Computed values

Formula, Symmetry, System, experimental value, Method, Result
LaNbO4, P2/c, "neutral Cu interstitial, 24-atom cell", "LaNbO4 (C2/c): optical gap 4.35 eV (from a fit that allows for excitons, at an unstated temperature, by diffuse reflectance, on a powder)", PBEsol, calculated widest DOS gap near the Fermi level EF 2.013 eV
InGaF6, R-3, "Si substituting for In, 1 in 4", -, optB88-vdW, calculated widest DOS gap near the Fermi level EF 3.734 eV; calculated HOMO-LUMO energy gap ΔEHL 0.000 eV